Ga₅N₄P (R3m)
functional: PBEsol
volume: 13 Å³ per atom

CoCu₇ (Fm-3m)
functional: PET-OMat-S (machine-learned potential)
remark: not the ground state
volume: 12 Å³ per atom

Ga₃Y (Pm-3m)
functional: PET-MAD-S 1.6 (machine-learned potential)
volume: 19 Å³ per atom

O₅Sr₂V₂ (Pmmm)
functional: PBEsol
volume: 12 Å³ per atom

CsCl-type cobalt monosilicide
functional: r²SCAN+rVV10
volume: 10 Å³ per atom

Br₂Cl₄K₂S (I4/mmm)
functional: r2SCAN
volume: 27 Å³ per atom

Cd₅Hg₂STe₆ (Cm), (001) biaxial strain, ε = +1.2%
functional: PBEsol
volume: 33 Å³ per atom

Pb₃S₂Se₄Zn₃ (P3m1)
functional: HSE06
volume: 29 Å³ per atom

Pb2Cr3As2O2 (I-4m2)
functional: r2SCAN
volume: 17 Å³ per atom

MgPtRhSc (P-42m)
functional: PBEsol
volume: 16 Å³ per atom

BaFeLaMg₂ (P4/mmm), (001) biaxial strain, ε = +1%
functional: r2SCAN
volume: 29 Å³ per atom

CdHgSe₄Ti (I-4)
functional: r2SCAN
volume: 28 Å³ per atom

Ga₂Se₂Te (I4₁md), (100) biaxial strain, ε = -0.5%
functional: MACE-MPA-0 (machine-learned potential)
volume: 30 Å³ per atom
expt.: unstrained Ga2Se2Te (I41md): volume 28.26 Å³/atom (diffraction)

SSn₅Te₄ (R-3m), at p = 6 GPa
functional: PBEsol
volume: 27 Å³ per atom

OsTa₃ (Pm-3n), [110] axis strained uniaxially by -1.5%
functional: PBEsol
volume: 17 Å³ per atom

Sb2Te3 (P-3m1), +1% uniaxial strain along [1-100]
functional: r²SCAN+D3(BJ)
volume: 33 Å³ per atom
expt.: unstrained Sb2Te3 (R-3m): volume 31.24 Å³/atom (diffraction)

BaMg₂O₇Si₂ (C2/c), (001) biaxial strain, ε = +1.5%
functional: PBEsol
volume: 13 Å³ per atom
expt.: unstrained BaMg2O7Si2 (C2/c): volume 13.19 Å³/atom (diffraction)

O₇PbTi₃ (P2₁/m), [010] axis strained uniaxially by -3%
functional: PET-OMat-S (machine-learned potential)
volume: 12 Å³ per atom

CaCoNiGe2 (I-4m2), -1% biaxial strain in the (001) plane
functional: PBEsol
volume: 16 Å³ per atom

NbSbTi₂ (Ama2), (001) biaxial strain, ε = -1.5%
functional: PBEsol
volume: 17 Å³ per atom

AsIn₄NP₂ (C2)
functional: GFN1-xTB (tight binding)
volume: 24 Å³ per atom

O₆PbSnTi₂ (Fm-3m)
functional: SevenNet-l3i5 (machine-learned potential)
volume: 12 Å³ per atom

CuAl2-type iron distannide
functional: PBEsol
volume: 18 Å³ per atom
expt.: volume 18.97 Å³/atom (diffraction)

Cd₆O₈Ti (Fm-3m)
functional: HSE06
volume: 14 Å³ per atom

Co₃Ni₃Pd (R3m)
functional: r2SCAN
volume: 11 Å³ per atom

MnCo2Ge (Fm-3m), +3% biaxial strain in the (001) plane
functional: r2SCAN
volume: 12 Å³ per atom

B3AlAs4 (Amm2)
functional: LDA
volume: 15 Å³ per atom

Pb₃SSeTe (C2/m), (100) biaxial strain, ε = +1.2%
functional: r²SCAN+rVV10
volume: 30 Å³ per atom

Al₄Ni₅W (P4/mmm), (001) biaxial strain, ε = +1.5%
functional: PET-MAD-S 1.6 (machine-learned potential)
volume: 12 Å³ per atom

CrHfMnO₆ (P312)
functional: r2SCAN
volume: 10 Å³ per atom

AgCu₅Nb₂Ti₂ (P4mm)
functional: PBEsol
volume: 14 Å³ per atom

Hg₂P₂Sr (P-3m1)
functional: PET-MAD-S 1.6 (machine-learned potential)
volume: 24 Å³ per atom